Calculated properties

compound, space group, case, lab value, theory, remark, result
PdAl5, I4/mcm, "Ni substituting for Pd, 1 in 8", -, PET-OMat-S (machine-learned potential), -, substitution energy 0.40 eV
monoclinic BiIr4O12Y, "C2/m, monoclinic", -, -, HISS, -, net moment 0.33 μB per atom
orthorhombic Al5BaZn2, "Immm, orthorhombic", "(100) facet, 10.6 Å slab", -, r2SCAN, -, work function 3.64 eV
monoclinic F6Fe2Sn, "C2/m, monoclinic", -, -, LDA, -, net moment 0.89 μB per atom
CdHg2S2Se, Cmc21, -, -, Stillinger-Weber (force field), without LO-TO splitting, top optical phonon 354 cm⁻¹
rhombohedral TiZn6, "R-3m, rhombohedral", "neutral zinc monovacancy (next to 1 Ti and 10 Zn), in the zinc-rich limit, using a cell of 28 atoms", -, PBEsol, -, defect formation energy 1.09 eV
triclinic Al7Ti3, "P-1, triclinic", "gallium incorporated on the aluminum sublattice (site 3 of 4), 1/21 substitution", -, rev-vdW-DF2, doubtful: it includes the strain energy of another functional's geometry, substitution energy 0.01 eV
monoclinic ordered YAgZr0.5Ti0.5S4, "C2/m, monoclinic", -, -, WC, -, theoretical band gap 0.23 eV
Cs2AgCoCl6, P-3m1, -, -, HSE06, -, lattice constant a 7.272 Å; lattice constant c 6.699 Å; density 3.493 g/cm³; mean distance to the nearest neighbour 2.583 Å; mean distance from Cl to its nearest neighbour 2.273 Å
orthorhombic FeGa3Mg2, "Cmcm, orthorhombic", "(110) facet, 9.0 Å slab", -, PBEsol, -, work function 4.01 eV
GeNiTi, -, "slab model of the (110) surface, approximately 8 Å thick, indexed in the unit cell of the ordered structure", -, HSE06, -, electron affinity 3.83 eV
La2Pd4GaAs3, C222, "Au substituting for Pd (site 3 of 3), 1 in 12", -, optB88-vdW, doubtful: it includes the strain energy of another functional's geometry, substitution energy 0.68 eV
orthorhombic lithium aluminum diselenide, "Pna21, orthorhombic", "(010) facet, 8.3 Å slab", "bulk LiAlSe2 (Pna21): band gap 3.6 eV (powder, optical band gap)", HSEsol, -, theoretical band gap 3.88 eV
rhombohedral Ag6Al, "R-3, rhombohedral", "(11-20) facet, 3.8 Å slab", -, HSE06, -, theoretical band gap 0.00 eV
orthorhombic MgS2TeZn2, "Imm2, orthorhombic", "(100) facet, 10.0 Å slab", -, HSE12, -, theoretical band gap 2.83 eV
monoclinic MoNb4Si3, "C2/c, monoclinic", -, -, r2SCAN, -, density of states within about 0.4 eV of the Fermi level 0.554 states/eV per atom